Calculated properties

We ran DFT-r2SCAN on CrB-type NbB and found that its shear modulus G is 210 GPa and its tensile modulus is 502 GPa.

When NaOCN (Cm) is calculated with DFT-r2SCAN, the shear modulus G is 9.1 GPa and the tensile modulus is 25 GPa.

When cubic quadruple perovskite NdMn7O12 is calculated with DFT-r2SCAN, the shear modulus G is 83 GPa and the tensile modulus is 219 GPa.

When K3AlSb2 (Ibam) is calculated with DFT-r2SCAN, the shear modulus G is 9 GPa and the tensile modulus is 23 GPa.

We ran DFT-r2SCAN on SrHfP2 (R-3m) and found that its shear modulus G is 57 GPa and its tensile modulus is 140 GPa.

When MgP2 (Pna21) is calculated with DFT-r2SCAN, the shear modulus G is 25 GPa and the tensile modulus is 65 GPa.

We ran r2SCAN+rVV10 on Mg2HgZnSe4 (I-42m) and found that its shear modulus G is 18 GPa and its tensile modulus is 49 GPa.

When NaPbScO4 (Pmc21) is calculated with DFT-r2SCAN, the shear modulus G is 56 GPa and the tensile modulus is 143 GPa.

We ran DFT-r2SCAN on Ti3GeC2 (P63/mmc) and found that its shear modulus G is 137 GPa and its tensile modulus is 331 GPa. In experiments on it, the shear modulus is 145 GPa (polycrystal, 298 K, resonant ultrasound spectroscopy) and the Young's modulus is 340 GPa (300 K, ultrasonic pulse echo).

When Ag2CdSiTe4 (I-42m) is calculated with DFT-r2SCAN, the shear modulus G is 15 GPa and the tensile modulus is 39 GPa.

We ran r2SCAN+rVV10 on Ga2GeO5 (P-1) and found that its shear modulus G is 87 GPa and its tensile modulus is 221 GPa.

When HgWO4 (C2/c) is calculated with r2SCAN+U, the shear modulus G is 36 GPa and the tensile modulus is 95 GPa.

When Cu3SiO4 (P4/n) is calculated with r2SCAN+U+rVV10, the shear modulus G is 39 GPa and the tensile modulus is 107 GPa.

We ran DFT-r2SCAN on Cu7Be (Fm-3m) and found that its shear modulus G is 55 GPa and its tensile modulus is 149 GPa.

When Ba3Ga2O5F2 (I4/mmm) is calculated with DFT-r2SCAN, the shear modulus G is 49 GPa and the tensile modulus is 126 GPa.

When wurtzite CoO (P63mc) is calculated with r2SCAN+U, the shear modulus G is 35 GPa and the tensile modulus is 97 GPa. In the lab, CoO (cubic, Fm-3m) shows a shear modulus of 70 GPa (293 K, polycrystal average from single-crystal data) and a Young's modulus of 186 GPa (polycrystal, 293 K).